Computed values

The (110) surface plane of beta-LiAl (space group Fd-3m) (6.7 Å film) was studied in PET-MAD-S 1.6 (machine-learned potential), where its surface energy σ equals 0.81 J m⁻². Within SevenNet-0 (machine-learned potential), a neutral F interstitial in SnO2 (space group P42/nmc) (24-atom cell, Sn-rich) is found to have an energy of formation of 0.42 eV. Within MACE-MPA-0 (machine-learned potential), Y2Lu2S3O3 (space group C2) is found to have a ΔHf of -2.75 eV/atom. A (11-20)-oriented film of GaAlN2 (about 8 Å thick) was studied in r2SCAN meta-GGA, where its EA equals 3.45 eV. Within HSE06@PBE, the (11-20) surface plane of SrCdZnAs2 (space group P3m1) (6.5 Å film) is found to have an ionization energy of 4.27 eV. Ni3Pt5GeSi7 (space group Pm) was studied in PET-OMat-S (machine-learned potential), where its cell volume per atom equals 14.4 Å³/atom. The (10-10) surface plane of wurtzite ZnO (11.4 Å film) was studied in DFT (PBE), where its ⟨dNN⟩ equals 1.944 Å, its film thickness measured between the outermost atomic centers equals 9.492 Å and its shortest interatomic distance equals 1.866 Å. A neutral vacant iron site in filled skutterudite NaFe4Sb12 (34-atom cell, from the pure elements) was studied in SevenNet-l3i5 (machine-learned potential), where its energy of formation equals 0.80 eV. Al8As7P (space group P3m1) was studied in PBE+D3(BJ), where its electron band mass equals 0.30 m_e. A sheet of MoSe2 was studied in DFT (PBE), where its ionization energy equals 5.32 eV. Heusler MnCo2Si was studied in DFT (PBEsol), where its unit-cell parameter a equals 5.560 Å, its density ρ equals 7.762 g/cm^3, its ⟨dNN⟩ equals 2.408 Å and its shortest interatomic distance equals 2.408 Å. As measured, it has a = 5.645 Å. The (10-10) surface of NiZnSn2 (space group P-3m1) (10.8 Å film) was studied in DFT (PBEsol), where its surface energy σ equals 0.95 J m⁻². Molybdenum at the tungsten position in NbWSe4 (space group P-6m2) (1 in 4) was studied in rVV10, where its density of electronic states g(E) within roughly 0.4 eV on either side of the Fermi level equals 0.415 states/eV per atom. Within rev-vdW-DF2, a two-dimensional crystal of PbSnO2 (space group Pmma) (2 layers) is found to have an energy of cleavage of 0.34 J m⁻². A (111) film of SrF2 (about 10 Å thick, with H for the outermost F) was studied in HSE06 hybrid DFT, where its calculated bandgap equals 5.39 eV. A neutral vacant nitrogen site in HfZrN2 (space group P-6m2) (36-atom cell) was studied in DFT-LDA, where its density of electronic states g(E) within roughly 0.4 eV on either side of the Fermi level equals 0.283 states/eV per atom.